Calculated properties

Calculations on Ra₂LaPaO₆ (P2₁/c) with HSE06 yield a theoretical band gap Eg of 5.28 eV.
Calculations on HfP2O6F2 (P-3m1) with HSE06 yield a theoretical smallest direct gap of 6.73 eV.
With r2SCAN, we obtain for NaEuPO₄ (I4̄) a maximum magnetic moment on an individual atom of 6.82 μ_B, a volume magnetization μ0M of 0.85 T and a ferromagnetic stabilization energy relative to the lowest competing magnetic order of 1 meV per magnetic atom.
Calculations on LiTaOF₄ (I4̄) with r2SCAN+rVV10 yield a volume per atom of 12.7 A^3/atom.
Calculations on Li₅Ga₂ (C2/m) with the RPA on formation and cohesion (on PBEsol's orbitals) yield a RPA atomization energy per atom of 2.06 eV per atom and a formation energy E_f at the RPA level of -0.26 eV per atom.
Calculations on ThCrP (P4/nmm) with r2SCAN yield a volume per atom of 20.0 A^3/atom.
With HSE06, we obtain for Pa₂Mo₂O₁₁ (Cmm2) a theoretical band gap Eg of 4.43 eV.
Calculations on BaMg₂P₂ (I4/mmm) with LAK yield a density ρ of 3.39 g/cc and an energy above the convex hull of competing phases of 36 meV per atom.
With PBE, we obtain for Y₂CoZn (Fm3̄m) a net magnetization of 0.14 μ_B/atom.
Calculations on ScVC₂ (P6₃/mmc) with r2SCAN yield a volume per atom of 10.6 A^3/atom.
With r2SCAN, we obtain for Mg₂Ni₃Be (R3̄m) a B0 of 126 GPa.
With HSE06, we obtain for LiAuCl2 (P6222) a net magnetization of 0.00 μ_B/atom.
With a test of r2SCAN+U's magnetic order (no splitting calculated), we obtain for BaDy₂NiO₅ (Immm) a mean AM spin splitting at the HSE06 level of 0.000 eV.
With r2SCAN+U, we obtain for MnO(OH) (P2₁) a net magnetization of 1.00 μ_B/atom.
Calculations on Tm₂In (I4/mmm) with r2SCAN yield a volume per atom of 27.1 A^3/atom. Experimentally, Tm2In (P63/mmc) has a volume of 26.58 Å³/atom (diffraction).
Calculations on LaCeTeF₄ (R3m) with HSE06 yield a net magnetization of 0.14 μ_B/atom.